Formula & Symmetry & System & experimental value & Functional & Remark & Static dielectric constant ε$_{0}$ \\
\hline
ZnO & P42/mnm & +2% biaxial strain in the (001) plane & unstrained ZnO (P63mc): static permittivity 8.75 & GGA-PBEsol & doubtful & 10.4 \\
MgZnO$_{2}$ & P3m1 & - & - & GGA-PBEsol & - & 7.6 \\
MgCl$_{2}$ (anhydrous magnesium chloride) & Pmma & - & - & PBE+D3(BJ) & - & 13.2 \\
CdZn$_{3}$S$_{3}$Se & R3m & -0.5% axial strain in the [0001] direction & - & GGA-PBEsol & - & 9.7 \\
Ca2BrI3 & P3m1 & on the lattice of Pb2BrI3 & - & PBE+D3(BJ) & - & 6.1 \\
TiPtSi & F$\bar{4}$3m & -0.5% axial strain in the [001] direction & - & GGA-PBE & - & 23.4 \\
SrPbTi$_{2}$O$_{6}$ & Pmm2 & applied [001]–[100] shear of +3% & unstrained SrPbTi2O6 (alloy, P4mm): static permittivity 813 (298 K, dielectric measurement at 100 Hz) & GGA-PBEsol & - & 117.1 \\
LiZnP & F-43m & -2% biaxial strain in the (001) plane & unstrained LiZnP (zincblende, F-43m): static permittivity 9.6 & GGA-PBEsol & - & 14.5 \\
B1 sodium iodide & - & (110) plane strained biaxially by +0.8% & unstrained NaI (NaCl type, Fm-3m): static permittivity 7.28 & GGA-PBEsol & - & 7.4 \\
MgTiO3 & R3m & - & MgTiO3 (R-3): static permittivity 16 & GGA-PBEsol & - & 163.3 \\
PbGe$_{2}$SiO$_{8}$ & Cmmm & - & - & GGA-PBEsol & doubtful & 21.7 \\
PbF2 & Fm-3m & +3% biaxial strain in the (111) plane, other dimensions held & unstrained PbF2 (cubic, Fm-3m): static permittivity 29.3 (temperature doubtful, printed as about 20 K) & GGA-PBEsol & doubtful & 71.6 \\
Ca2H3AsO6 & P-62m & - & - & r2SCAN+D3(BJ)-ATM & - & 29.9 \\
α-PbO2-type tin(IV) oxide & - & -0.75% axial strain in the [100] direction & unstrained SnO2 (P42/mnm): static permittivity 12.5 & r²SCAN & - & 11.6 \\
Li$_{8}$ZrO$_{6}$ & R$\bar{3}$ & - & - & GGA-PBE & - & 14.5 \\
sellaite (magnesium difluoride) & - & -4.5% [100] uniaxial strain, lateral dimensions fixed & unstrained MgF2 (P42/mnm): static permittivity 5 (bulk value) & GGA-PBEsol & - & 5.2 \\
GaAl7P8 & Pm & -2% uniaxial strain along [010] & - & r²SCAN & - & 9.8 \\
Sc$_{2}$O$_{3}$ (scandium sesquioxide) & R$\bar{3}$c & +2% axial strain in the [0001] direction & unstrained Sc2O3 (phase not stated): static permittivity 14 (single crystal, 298 K, 50 Hz to 50 kHz) & GGA-PBEsol & - & 21.0 \\
wurtzite magnesium monoxide & P6$_{3}$mc & applied [1$\bar{1}$00]–[11$\bar{2}$0] shear of +3.38% & unstrained MgO (periclase, Fm-3m): static permittivity 9.65 (at 1 MHz) & GGA-PBEsol & - & 6.1 \\
w-boron nitride & - & - & BN (cubic): static permittivity 7.1 (polycrystal, 298 K, hot-pressed compact of crystallites, infrared reflectivity oscillator analysis) & GGA-PBE & - & 6.9 \\
SnSiC$_{2}$ & P3m1 & - & - & GGA-PBEsol & - & 11.9 \\
Cu2InGaO4 & P-3m1 & - & - & GGA-PBE & doubtful & 10.4 \\
Cd$_{2}$ZnS$_{3}$ & Imm2 & under 3 GPa & - & GGA-PBE & - & 9.4 \\
PbSi$_{5}$N$_{8}$ & R$\bar{3}$m & (0001) plane strained biaxially by +1.5% & - & GGA-PBEsol & doubtful & 16.9 \\
YInAlN3 & P3m1 & - & - & r²SCAN & - & 40.3 \\
tetragonal lanthanum oxide chloride & P4/nmm & (100) plane strained biaxially by +4.5% & LaOCl (P4/nmm): static permittivity 10.8 (nanostructure, along c) & GGA-PBE & - & 23.1 \\
K$_{2}$AgCl$_{3}$ & P$\bar{3}$m1 & - & - & GGA-PBEsol & - & 7.2 \\
VCoSi & F-43m & - & - & GGA-PBE & doubtful & 43.4 \\
Al$_{2}$O$_{3}$ (aluminum(III) oxide) & R$\bar{3}$ & -4.5% biaxial strain parallel to (0001), zero out-of-plane strain & unstrained Al2O3 (α, R-3c): static permittivity 10 (ceramic) & GGA-PBE & - & 8.2 \\
TiSiO$_{4}$ (titanium orthosilicate) & P$\bar{4}$2$_{1}$m & lattice parameters set to GeSiO$_{4}$ values & Ti0.5Si0.5O2 (alloy): static permittivity 23 (sol-gel film calcined at 600 C, 0.5 kHz to 13 MHz, approximate) & GGA-PBE & - & 103.9 \\
BaFCl & P4/nmm & (100) plane strained biaxially by -1% & - & GGA-PBEsol & - & 8.7 \\
InAlO$_{3}$ & R3m & -3% biaxial strain parallel to (11$\bar{2}$0), zero out-of-plane strain & - & GGA-PBEsol & - & 9.2 \\